rocksalt RbBr [Fm-3m, #225] / B3LYP / calculated E_g: 5.56 eV [expt.: band gap 7.2 eV]
2H-MoSe2 / r2SCAN+D3, Reuss's bound, as under hydrostatic pressure / B_0: 41 GPa [expt.: bulk modulus 45.7 GPa (2H, high-pressure X-ray diffraction)]
cubic Laves phase HoPt2 / DFT-PBEsol / a-axis length: 7.567 angstrom [expt.: a = 7.586 Å (diffraction)]
Mn2Al3Si3O11(OH)3 [P2_1/m, #11] / optB86b-vdW / isotropic shear modulus: 77.9 GPa / Young's modulus (isotropic average): 197 GPa / aggregate Poisson's ratio: 0.263 / elastic modulus C11: 222 GPa / elastic modulus C12: 90.7 GPa / elastic modulus C13: 84.0 GPa
L21 Ru2VSi / r2SCAN+D3 / m_spin(V): 0.92 μB
ordered chalcopyrite ZnSnP2 / DFT (LDA) (remark: without LO-TO splitting) / highest-frequency Γ mode without LO–TO splitting: 358 cm-1
MnGa4 [Im-3m] / rVV10 / v_L: 5.11 km/s / v_T: 3.09 km/s / T_D: 387 K [expt.: Debye temperature 389 K (cubic PtHg4 type, calorimetric, relaxation calorimetry)]
alamosite (PbSiO3) / r2SCAN+D3 / V/N: 14.7 Å³/atom [expt.: volume 14.93 Å³/atom (diffraction)]